Computed values

formula; symmetry; case; method; remark; result; observed
wurtzite InSb; P6₃mc; [11̄00], [0001] shear strain component = +1.8%; hybrid DFT (HSE06); doubtful: the gap is so narrow that the bands may be crossed or inverted; calculated smallest direct gap 0.125 eV; unstrained InSb (sphalerite, F-43m): band gap = 0.18 eV (at Γ)
wurtzite GaP; P6₃mc; -0.75% equibiaxial strain in (112̄0); MGGAC; -; calculated smallest direct gap 2.344 eV; GaP (wurtzite, P63mc): band gap = 2.13 eV (nanostructure, 4 K)
NbLaBa₂O₆; C2/m; -2% uniaxial strain parallel to [100]; hybrid DFT (HSE06); -; "calculated smallest direct gap 4.760 eV; energy relative to the unstrained cell 3.359 meV/atom; uniaxial stress, positive in tension -3.373 GPa"; -
Ga₂InTeSe₂; P3m1; -; HSE06+D3(BJ); -; "calculated smallest direct gap 0.907 eV; hole mass (harmonic mean over directions) 0.212 m_e"; -
AlSc₂Y₂N₅; R3m; uniaxial ε_[11̄00] = +2%, ε⊥ = 0; CAM-B3LYP+SOC; -; "calculated smallest direct gap 4.976 eV; energy relative to the unstrained cell 5.427 meV/atom; uniaxial stress, positive in tension 7.077 GPa"; -
TiHfO₄; P2₁/m; lattice fixed to that of HfSnO₄; hybrid DFT (HSE06); -; calculated smallest direct gap 4.506 eV; -
AgYOSe; P4/nmm; -; rMS-RPBEl; -; calculated smallest direct gap 1.328 eV; -
Ca₄AsP₁₁; P1; +2% biaxial strain in (100), no Poisson relaxation; DFT (r2SCAN); -; calculated smallest direct gap 1.513 eV; -
GeSiC₂; P6̄m2; +1% uniaxial strain parallel to [11̄00]; revPBE0; -; calculated smallest direct gap 3.091 eV; -
Tl₂ZnSiP₄; I4̄2m; -; mTASK; -; calculated smallest direct gap 1.492 eV; -
γ-Ge₃N₄; -; uniaxial ε_[111] = +3%, ε⊥ = 0; hybrid DFT (HSE06); -; calculated smallest direct gap 3.061 eV; -
AlIn₄N₅; R3m; -; hybrid DFT (HSE06); -; calculated smallest direct gap 0.982 eV; -
Hg₂Pb₃SeTe₄; R3̄m; -; PBEsol0; -; calculated smallest direct gap 1.144 eV; -
BeAg2GeS4; I-42m; -; DD-r2SCANH+SOC; -; calculated smallest direct gap 2.160 eV; -
TlAsF₆; R3̄; -3% equibiaxial strain in (112̄0); GW (G0W0 from PBEsol); -; calculated smallest direct gap 8.582 eV; -
AlSiO₃; P3̄1m; lattice fixed to that of InSiO₃; hybrid DFT (HSE06); -; calculated smallest direct gap 3.947 eV; -
Ge3SiO8; Cmmm; -; hybrid DFT (HSE06); -; calculated smallest direct gap 4.399 eV; -
SnSi₂Ge₃; Cm; -1% equibiaxial strain in (001); hybrid DFT (HSE06); -; "calculated smallest direct gap 1.159 eV; energy relative to the unstrained cell 2.310 meV/atom; mean in-plane stress, positive in tension -1.592 GPa"; -
AlIn₂P₂As; I4̄m2; P = 1 GPa; hybrid DFT (HSE06); -; calculated smallest direct gap 1.815 eV; -
Mg₂PN₃; Cmc2₁; +1% uniaxial strain parallel to [001]; r2SCAN+D3(BJ); -; calculated smallest direct gap 5.096 eV; -
TaNa₃S₂Se₂; Fmm2; -; hybrid DFT (HSE06); -; calculated smallest direct gap 2.732 eV; -
BiAcNa₂Se₄; P2/m; -; DFT-PBEsol; -; calculated smallest direct gap 1.723 eV; -
Hf₂NaN₃; P3̄m1; -; DFT (r2SCAN); -; calculated smallest direct gap 3.108 eV; -
La₃Se₂SF₃; R32; -; DFT (r2SCAN); -; calculated smallest direct gap 1.827 eV; -
SO₂; Aea2; P = 3 GPa; r2SCAN+D3(BJ); -; calculated smallest direct gap 3.390 eV; -
RbYS2; R-3m; on the lattice of CsYS2; hybrid DFT (HSE06); -; calculated smallest direct gap 3.780 eV; -
TiRhBi; F-43m; -; DD-RSH-CAM; -; calculated smallest direct gap 1.603 eV; -
P₂Te₅; Fdd2; -; hybrid DFT (HSE06); -; calculated smallest direct gap 1.313 eV; -
BiMgCaI; R3̄m; -; HSE06+D3; -; calculated smallest direct gap 2.170 eV; -
Mg₅S₂Te₃; I4̄m2; -; HSE12; -; calculated smallest direct gap 3.424 eV; -
LiCuIn2Te4; I-42m; -; B3LYP; -; calculated smallest direct gap 1.324 eV; -
Mg₂Hg₂S₃Se; Pmm2; -; evGW0@r2SCAN; -; calculated smallest direct gap 2.047 eV; -